DFT results

With MACE-MPA-0 (machine-learned potential), we obtain for the yttrium scandium arsenide YScAs2 (P4/mmm, #123) (remark: without LO-TO splitting) a highest-frequency Γ mode without LO–TO splitting of 222 cm-1.
Calculations on Mn2IrCo (C2/m) with PET-OMat-S (machine-learned potential) (remark: not the ground state; without LO-TO splitting) yield a highest-frequency Γ mode without LO–TO splitting of 266 cm-1.
Calculations on the indium gallium selenide In3GaSe4 (P3m1, #156) with PET-MAD-S 1.6+D3(BJ) (machine-learned potential) (remark: without LO-TO splitting) yield a highest-frequency Γ mode without LO–TO splitting of 262 cm-1.
Calculations on a freestanding sheet of molybdenum sulfide MoS2 (+0.8% in-plane uniaxial strain perpendicular to the shortest lattice vector) with DFT (PBEsol) (remark: without LO-TO splitting) yield a highest-frequency Γ mode without LO–TO splitting of 471 cm-1.
With DFT-LDA, we obtain for InBNP (P-6m2, #187) (remark: without LO-TO splitting) a highest-frequency Γ mode without LO–TO splitting of 488 cm-1.
With MACE-MPA-0+D3(BJ) (machine-learned potential), we obtain for Sb2Te2S (R3m, #160) (remark: without LO-TO splitting) a highest-frequency Γ mode without LO–TO splitting of 221 cm-1.
Calculations on the lanthanum ruthenium silicide LaRuSi (P4/nmm, #129) with r2SCAN meta-GGA (remark: without LO-TO splitting) yield a highest-frequency Γ mode without LO–TO splitting of 352 cm-1.
When unstrained ZrO2 (tetragonal, P42/nmc) is measured, the highest zone-centre phonon is 648 cm⁻¹ (powder, Raman spectroscopy). With DFT (PBEsol), we obtain for ZrO2 (P42/nmc) (+2% uniaxial strain along [110], other dimensions held) (remark: without LO-TO splitting) a highest-frequency Γ mode without LO–TO splitting of 630 cm-1.
In the lab, HgTe (zinc blende, F-43m) shows a highest zone-centre phonon of 116 cm⁻¹ (film, 1.5 K, resonant Raman scattering). Calculations on HgTe (F-43m) (+1.6% uniaxial strain along [001]) with revPBE+D3(BJ) (remark: without LO-TO splitting) yield a highest-frequency Γ mode without LO–TO splitting of 116 cm-1.
Experimentally, unstrained NiS (R3m) has a highest zone-centre phonon of 370 cm⁻¹ (Raman). Calculations on alpha-NiS (under biaxial strain of +1.2% in the (0001) plane) with DFT (PBEsol) (remark: without LO-TO splitting) yield a highest-frequency Γ mode without LO–TO splitting of 287 cm-1.
Calculations on the zirconium titanium nitride ZrTiN2 (P-6m2, #187) (under biaxial strain of -1.5% in the (0001) plane) with PET-OMAD-S (machine-learned potential) (remark: without LO-TO splitting) yield a highest-frequency Γ mode without LO–TO splitting of 680 cm-1.
Calculations on Al6PAs5 (P3m1, #156) with GFN1-xTB (tight binding) (remark: without LO-TO splitting) yield a highest-frequency Γ mode without LO–TO splitting of 420 cm-1.
Calculations on WSTe (P-3m1, #164) (under biaxial strain of -2.25% in the (0001) plane) with DFT-LDA (remark: without LO-TO splitting) yield a highest-frequency Γ mode without LO–TO splitting of 414 cm-1.
With SevenNet-0 (machine-learned potential), we obtain for WSn2 (P6422) (remark: without LO-TO splitting) a highest-frequency Γ mode without LO–TO splitting of 180 cm-1.
Calculations on IrCuAl2 intermetallic (P4/mmm, #123) (under biaxial strain of -2% in the (100) plane) with DFT (PBE) (remark: without LO-TO splitting) yield a highest-frequency Γ mode without LO–TO splitting of 387 cm-1.
With PBE+D3(BJ), we obtain for the lead zinc telluride PbZnTe2 (P-4m2, #115) (remark: without LO-TO splitting) a highest-frequency Γ mode without LO–TO splitting of 162 cm-1.